Compound, Symmetry, System, Method, Volume [Å³/atom], lab value
BaZr(BO3)2, R-3, -, r2SCAN+rVV10, 13, BaZr(BO3)2 (R3c): volume 13.07 Å³/atom (diffraction)
PdAs4, P2_1/c, -, r2SCAN, 20, -
Sc2O2Te, P6_3/mmc, -, r2SCAN+rVV10, 16, -
BiPtTiO6, P312, -, r2SCAN+rVV10, 12, -
LaMnHfO5, Cc, -, r2SCAN+U, 12, -
Lu2NiO4, Fd-3m, -, r2SCAN+U, 13, -
Ca3Si2As2S10, P2_12_12_1, no spin, r2SCAN, 25, -
ordered Ba0.25Sr0.25Ca0.5ReO3, P4_2mc, -, HSE06, 12, -